We ran MACE-MPA-0 (machine-learned potential) on BeZn4SSe4 (#160) and found that its atomic volume is 21.8 Å³/atom. We ran r²SCAN on SrSi2-type barium disilicide (+0.5% uniaxial strain along [001]) and found that its total energy per atom referenced to zero strain is 0.145 meV per atom and its σ (uniaxial, tension positive) is 0.359 GPa. When BaCdOS (#186) is calculated with r²SCAN, the minimum optical phonon frequency ω_min at the Γ point (imaginary modes negative) is 46.96 cm⁻¹, the direction-averaged lattice contribution to the thermal conductivity at room temperature is 4.158 W/mK, the phonon thermal conductivity κph in the plane normal to c at room temperature is 4.544 W/mK, the c-axis lattice thermal conductivity at room temperature is 3.387 W/mK and the lattice thermal conductivity (κxx + κyy + κzz)/3 at room temperature with one isotope per element is 4.204 W/mK. We ran DFT-LDA on GaAl2As2Sb (#119) and found that its hole conductivity effective mass (directional harmonic mean) is 0.158 m₀. We ran PET-OMat-S (machine-learned potential) on Ti3VSi4 (#47) and found that its atomic volume is 14.2 Å³/atom. We ran optB88-vdW on V5MoN6 (P-62m) and found that its mean density of states in a window of roughly ±0.4 eV centred on EF is 0.246 states/eV per atom. When AlPOTe2Se (#1) is calculated with GGA-PBEsol, the electron effective mass is 0.71 m₀. We ran r²SCAN on ordered VMo0.25W0.75 (#69) and found that its E_form is -0.08 eV per atom. We ran r²SCAN on Pt3SeS5 (P3m1) and found that its calculated minimum vertical band gap is 0.945 eV. We ran GGA-PBEsol on NiInCu2 (#119) and found that its atomic volume is 13.2 Å³/atom. When Y3LuNi4Sb4 (P-43m) is calculated with SCAN+rVV10 (remark: doubtful: it includes the strain energy of another functional's geometry), the E_form is -1.00 eV per atom. We ran GGA-PBEsol on Mg2AuZn3 (R-3m) and found that its minimum optical phonon frequency ω_min at the Γ point (imaginary modes negative) is 50.06 cm⁻¹, its basal-plane resistivity due to electron-phonon scattering at room temperature is 9.780 μΩ·cm, its c-axis electron-phonon resistivity at room temperature is 9.072 μΩ·cm, its electron-phonon coupling constant λ is 0.350 and its electron mean free path (EMFP) at room temperature is 14.59 nm. When In2S3 (R-3c) (-3% biaxial strain in the (11-20) plane, other dimensions held) is calculated with HSE (remark: without LO-TO splitting), the ω_max(Γ) is 382 cm⁻¹. In experiments on unstrained In2S3 (tetragonal defect spinel, I41/amd), the highest zone-centre phonon is 367 cm⁻¹ (Raman scattering). When MgCd3Te3Se (#6) is calculated with GGA-PBEsol, the bulk modulus B is 42 GPa. We ran GGA-PBEsol on RuRh2Al3 (#123) and found that its mean density of states in a window of roughly ±0.2 eV centred on EF is 0.270 states/eV per atom, its arithmetic mean of the Voigt and Reuss shear moduli is 122.9 GPa, its Young's modulus (Voigt–Reuss–Hill average) is 309.6 GPa, its elastic stiffness constant C11 is 376.6 GPa, its elastic stiffness constant C12 is 131.5 GPa and its elastic stiffness constant C13 is 134.1 GPa. We ran r²SCAN on tetragonal hafnium dioxide and found that its calculated bandgap is 5.26 eV. Experimentally, HfO2 (phase not stated) has a band gap of 5.8 eV. When CaAgZnSi2 (#119) is calculated with HSE, the atomic volume is 18.7 Å³/atom. We ran r2SCAN-L on marcasite-type ruthenium dinitride (at 3 GPa) and found that its mean density of states in a window of roughly ±0.2 eV centred on EF is 0.385 states/eV per atom. When W2NbS3Se3 (#8) is calculated with rev-vdW-DF2, the mean density of states in a window of roughly ±0.2 eV centred on EF is 0.336 states/eV per atom. We ran r²SCAN on TiMo2 (#227) and found that its atomic volume is 16.8 Å³/atom. When In3AlAs2Sb2 (Pmm2) (+3% uniaxial strain along [010]) is calculated with GGA-PBEsol, the atomic volume is 30.2 Å³/atom. We ran rev-vdW-DF2 on RhCuTe4 (#10) and found that its mean density of states in a window of roughly ±0.2 eV centred on EF is 0.310 states/eV per atom. We ran r²SCAN on MgScNO (#123) (at 10 GPa) and found that its volume change is -4.679 %. We ran PET-OMat-S (machine-learned potential) on Zn4SSeTe2 (Cm) (-1.5% uniaxial strain along [010]) (remark: without LO-TO splitting) and found that its ω_max(Γ) is 279 cm⁻¹.